Computed values

Zn2MgSe3 (Cc) | DD-RSH-CAM with spin-orbit coupling | calculated excess of the least direct gap over the band gap by DD-RSH-CAM: 0.00 eV
Tl2S3 (R-3m) | r2SCAN+rVV10 | exfoliation energy: 21.4 meV/Å²
Mg8In7RuF40 (C2) | DFT-r2SCAN (remark: the magnetic order is undecided) | largest atomic moment: 1.88 μB | magnetisation: 0.05 T | lead of parallel spins over the best other order: 0.0 meV per magnetic atom
TiSrSi2O7 (Cmcm) | DFT-HSE06 | volume: 12.6 Å³ per atom
Ni2Sr3O6 (I4/mmm) | DFT-r2SCAN | density: 5.51 g/cm³ | energy above competing phases: 38 meV/atom | cohesive energy: 5.05 eV/atom | states at Fermi level: 0.22 per eV per atom
ZnCd2Hg2Te5 (Cm) | DFT-HSE06 | calculated least direct gap: 0.95 eV | calculated band gap with spin-orbit coupling: 0.66 eV
Pt7Ca8SiF48 (R-3) | r2SCAN0 | calculated band gap: 6.24 eV
Ni9NbSc2 (P4/mmm) | DFT-r2SCAN | bulk modulus: 181 GPa
Rh5LaP2 (Immm) | DFT-r2SCAN | bulk modulus: 190 GPa
Y2Ni5Si3 (Ibam) | DFT-r2SCAN | density: 6.31 g/cm³ | energy above competing phases: 42 meV/atom | cohesive energy: 5.26 eV/atom | states at Fermi level: 0.56 per eV per atom
Y2GeO5 (C2/c), (100) slab | DFT-r2SCAN (remark: about 0.7 eV more on a face of like energy) | semilocal electron affinity: 1.66 eV | semilocal ionisation energy: 6.36 eV
CaSHBr (P63mc) | r2SCAN+rVV10 | magnetic moment: 0.00 μB per atom
β-PbO (Pbcm), copper on the lead site | the study of a defect (r2SCAN+rVV10, against HSE06's band edges) | defect's formation energy in mid-gap, under the growth that favours it: 0.99 eV
TbCuTe2 (P3m1) | rev-vdW-DF2 | density: 7.08 g/cm³ | energy above competing phases: 48 meV/atom
Cd5TeS4 (I-4m2) | DD-r2SCANH with spin-orbit coupling | excess of the least direct gap over the band gap by DD-r2SCANH: 0.00 eV
TaHfSe (P4/nmm) | r2SCAN+D4 | bulk modulus: 70 GPa
PdLa2BaO5 (P4/mbm), (201) slab | DFT-r2SCAN | surface energy: 1.26 J/m²
Co13Fe2 (P-1), (02-3) slab | DFT-r2SCAN | work function: 5.07 eV
AuTlBr4 (C2/c), (100) slab | r2SCAN+rVV10 | surface energy: 0.23 J/m²
Zn2CuLi2 (R-3m) | DFT-r2SCAN | density: 5.24 g/cm³ | energy above competing phases: 7 meV/atom | cohesive energy: 2.16 eV/atom | states at Fermi level: 0.25 per eV per atom
IrZrHf (Fmmm), (311) slab | the study of a molecule's splitting in DFT (r2SCAN, on a path from the gas that only a learned potential relaxed) (remark: on (311)) | barrier to splitting gaseous H2O in r2SCAN: 0.00 eV
NiNdB5O10 (P21/c) | DFT-r2SCAN | formation energy: -2.65 eV per atom
Ga2GeS4 (C2/m) | DFT-r2SCAN | magnetic moment: 0.00 μB per atom
scheelite-type CaMoO4 (I41/a) | DFT-r2SCAN | electronic permittivity by r2SCAN: 3.75
ZrHf4N6 (Cmcm), (001) slab | DFT-r2SCAN | work function: 3.74 eV
HfGeTe4 (Cmc21) | DFT-HSE06 | calculated least direct gap: 0.74 eV | calculated band gap with spin-orbit coupling: 0.53 eV; vs measured: optical gap = 0.6 eV (assuming an indirect gap, at room temperature, from a Tauc plot of absorption)
Al5CuRh6 (Cmmm), (110) slab | DFT-r2SCAN | surface energy: 2.46 J/m²
Lu2Zn17 (R-3m) | DFT-r2SCAN | calculated band gap: 0.00 eV
Zn6VO16P3 (P1), tungsten on the vanadium site | the study of a defect (r2SCAN, along one configuration coordinate) | width of the defect's emission band at half its height, at 300 K: 0.66 eV | defect's Huang-Rhys factor: 10.8
SnMg7Sb8F40 (P1) | DFT-r2SCAN | magnetic moment: 0.00 μB per atom
Mo2TaTi2 (R-3m), (11-20) slab | DFT-r2SCAN (remark: on (11−20), with the saddle 0.74 eV below the gas) | barrier to splitting gaseous H2O in r2SCAN: 0.00 eV
V4PbO9 (P4/n), face: (1 1 1) | r2SCAN+U | overpotential of oxygen evolution: 1.56 V | free energy of the step from OH to O: 0.79 eV | free energy of adsorbed OH: -0.79 eV